With PET-OMat-S+D3(BJ) (machine-learned potential), we obtain for HfPtSi (Pnma) an average volume per atom of 15.7 Å³ per atom. Experiment gives it a volume of 15.91 Å³/atom (diffraction).
Calculations on GaP$_2$N$_3$ (Cmcm) with rev-vdW-DF2 yield an average volume per atom of 11.4 Å³ per atom.
With PBE, we obtain for HfHgGa (P-6m2) an average volume per atom of 19.5 Å³ per atom.
With PBEsol, we obtain for NaYIr$_5$Cu$_5$ (Cmm2) an average volume per atom of 15.5 Å³ per atom.